DFT results

| Formula | Symmetry | System | Theory | Energy of formation [eV per atom] | experimental value |
|---|---|---|---|---|---|
| VF₃ (vanadium(III) fluoride) | Fd3̄m | - | r2SCAN meta-GGA | -3.27 | VF3 (R-3c): formation enthalpy -1297 kJ/mol (298.15 K) |
| LiMgF₃ | R3c | - | r2SCAN meta-GGA | -3.56 | - |
| Sr4PS2Cl | Cmmm | - | r2SCAN meta-GGA | -2.20 | - |
| Cs₂Hg₃In₃ | P6̄m2 | - | r2SCAN meta-GGA | -0.20 | - |
| KMn₄AsS₃ | Cmmm | - | r2SCAN meta-GGA | -0.98 | - |
| filled beta-cristobalite-type CsTaN₂ | - | - | r²SCAN+rVV10 | -1.16 | - |
| MnPtCl₆ | R3̄ | - | r2SCAN meta-GGA | -0.94 | - |
| MnAl2Te4 | P-42m | - | r²SCAN+rVV10 | -0.54 | - |
| Fe₂NiIrPt | P2/m | - | r2SCAN meta-GGA | -0.19 | - |
| Cu₄TiS₄ | R3m | spin-paired calculation | r²SCAN+rVV10 | -0.70 | - |
| NbVO₅ | Pmn2₁ | - | r2SCAN meta-GGA | -2.65 | - |
| RbBiHf₂O₆ | Amm2 | - | HSEsol | -2.77 | - |
| Ta₂Os | P3̄m1 | - | DFT (PBE) | -0.30 | - |
| CaCo2MnO6 | P63/m | - | r2SCAN meta-GGA | -2.01 | - |
| NiTeSe | P-3m1 | - | r2SCAN meta-GGA | -0.25 | - |
| C₂H₄O₂Se | P1̄ | - | r²SCAN+D4 | -0.25 | - |
| Ca₂FeCo₂Ge₅ | Ibam | - | r2SCAN meta-GGA | -0.34 | - |
| RaVF6 | R-3m | - | r²SCAN+U | -3.54 | - |
| LiRaF3 | P63/mmc | - | r²SCAN0 | -3.79 | - |
| CeBC | Cmcm | - | r2SCAN meta-GGA | -0.47 | - |
| CsCl-type rubidium fluoride | - | - | DFT (PBE) | -2.55 | RbF (B1, Fm-3m): formation enthalpy -557.7 kJ/mol (298.15 K) |
| β-V₂O(PO₄) | I4₁/amd | - | DFT (PBE) | -2.15 | - |
| orthorhombic lithium manganese(III) oxide | - | - | DFT (PBE) | -1.86 | formation enthalpy -839.4 kJ/mol (powder, 300 K) |
| RbTiF₄ | Cmcm | - | r2SCAN meta-GGA | -3.51 | - |
| (C₁₂H₈Cl)Cl | P1̄ | - | r²SCAN+D4 | 0.05 | - |
| Pt₅Ga₃ | Pbam | - | DFT (PBE) | -0.55 | - |
| CsTl₄F₅ | I4/mmm | - | r2SCAN meta-GGA | -2.03 | - |
| AgReO4 | C2/m | - | r2SCAN meta-GGA | -1.38 | AgReO4 (I41/a): formation enthalpy -736.4 kJ/mol |
| LaSbTe | P4/nmm | - | r²SCAN+rVV10 | -1.48 | - |
| Y₆Co₂Sn | Immm | - | r2SCAN meta-GGA | -0.28 | - |
| Cr₃O₄ (chromium(II,III) oxide) | Immm | - | r²SCAN+U | -2.01 | Cr3O4 (phase not stated): formation enthalpy -1417.5 kJ/mol (298 K) |
| ScBeB | P6₃/mmc | - | r2SCAN meta-GGA | -0.40 | - |